AlPb3La12 (space group P4/mmm, tetragonal) was studied in r2SCAN, where its enthalpy of formation equals -0.43 eV atom⁻¹.
Within HSE06+D3, TaNO2F6 (space group C2/m, monoclinic) (at 1 GPa) is found to have a theoretical E_gap of 6.08 eV.
Pt9Pd2Mn (space group P4/mmm, tetragonal) was studied in HSE03 (remark: doubtful), where its volume per atom equals 15.1 Å³ per atom.
SnHfSe4 (space group C2/m, monoclinic) was studied in TM (remark: doubtful), where its near-Fermi-level density of states (DOS, window half-width ≈ 0.2 eV) equals 0.238 states/eV per atom.
Within r2SCAN, PbCo2Mn (space group Fm-3m, cubic) is found to have an enthalpy of formation of 0.17 eV atom⁻¹.
Within MACE-MPA-0 (machine-learned potential), SbTl3 (space group Pm-3m, cubic) is found to have a volume per atom of 30.7 Å³ per atom.
Within optB86b-vdW+U, chalcopyrite AlCuSe2 (+3% biaxial strain in the (100) plane) is found to have an electron effective mass m* of 0.13 m₀.
MgCdZnSe3 (space group P63mc) (at 6 GPa) was studied in HSE06, where its theoretical minimum vertical band gap equals 2.384 eV and its median photon energy hν for optical transitions equals 7.059 eV.
Hg3Zn5S6Se2 (space group P3m1) was studied in PET-MAD-S 1.6 (machine-learned potential), where its elastic stiffness c44 equals 18.40 GPa, its isotropic Poisson ratio (VRH) equals 0.340, its polycrystalline longitudinal sound velocity equals 3.983 km/s, its transverse wave speed cT in a polycrystalline solid equals 1.961 km/s and its Debye characteristic temperature from elastic data equals 231.6 K.
Within HSE06, ZnSiAs2 (space group Pna21, orthorhombic) is found to have a ρ_calc of 4.665 g/cm³, an average distance from each atom to its closest neighbor of 2.377 Å, a cell length a of 6.755 Å, a b-axis lattice constant of 7.919 Å, a unit-cell edge length c of 6.477 Å and an average nearest-neighbor distance at the 2-coordinate As site of 2.360 Å. Experiment gives ZnSiAs2 (chalcopyrite, I-42d) a density of 4.7 g/cm³.
Within r2SCAN, FeMn3Sc2 (space group P63/mmc, hexagonal) (remark: doubtful) is found to have a volume per atom of 14.1 Å³ per atom.
Ga4AlBP4Sb2 (space group Cm) was studied in WC (remark: doubtful: it includes the strain energy of another functional's geometry), where its enthalpy of formation equals -0.21 eV atom⁻¹.
VNiLa2O6 (space group R-3, rhombohedral) was studied in SevenNet-0 (machine-learned potential), where its volume per atom equals 12.2 Å³ per atom.
Within r2SCAN, Ni2Pd3CoFe2 (space group R3m, rhombohedral) (at 1.5 GPa) is found to have a volume per atom of 12.7 Å³ per atom.
Ni5Zn (space group P-62m, hexagonal) (on the lattice of MgNi5) was studied in PBEsol+DMFT, where its largest persistent d-electron local moment in the paramagnet equals 0.285 Bohr magnetons, its maximum equal-time d-shell moment equals 1.017 Bohr magnetons and its quasiparticle mass enhancement equals 2.258.
Within PBEsol, Fe2Ca2Ge2N (space group C2/m, monoclinic) is found to have a near-Fermi-level density of states (DOS, window half-width ≈ 0.2 eV) of 0.476 states/eV per atom.
Within r²SCAN+D3(BJ), Sc5SeS4 (space group Immm, orthorhombic) (-1.5% uniaxial strain along [100]) is found to have a volume per atom of 17.8 Å³ per atom.
Pb3Cd2S3Se2 (space group R-3m, rhombohedral) was studied in r2SCAN, where its volume per atom equals 25.1 Å³ per atom.
Ga2U (space group P6/mmm, hexagonal) was studied in LDA (remark: doubtful: the cell's symmetry or starting geometry may have kept it from a lower structure), where its volume per atom equals 17.4 Å³ per atom. As measured, Ga2U (P6/mmm) has a volume of 20.52 Å³/atom (diffraction).
MgTa2O6 (space group P42/mnm) was studied in r²SCAN+SOC, where its hole effective mass (harmonic mean over directions) equals 1.967 m₀.
Within PBEsol+DMFT, NiCoTi (space group I4mm, tetragonal) (at 7.5 GPa) is found to have a largest persistent d-electron local moment in the paramagnet of 0.497 Bohr magnetons, a maximum equal-time d-shell moment of 1.613 Bohr magnetons and a quasiparticle mass enhancement of 1.831.
SnSrN2O8 (space group C2/m, monoclinic) was studied in HSE06, where its theoretical E_gap equals 4.80 eV.
Within B3LYP, LuSiO (space group R-3m) (+2.25% shear strain between [11-20] and [1-100]) is found to have a theoretical minimum vertical band gap of 2.131 eV, a strain energy of 1.851 meV atom⁻¹ and a shearing stress (τ) of 1.569 GPa.
Zn5Pb2S4Se3 (space group R3m, rhombohedral) was studied in PBEsol, where its enthalpy of formation equals -0.57 eV atom⁻¹.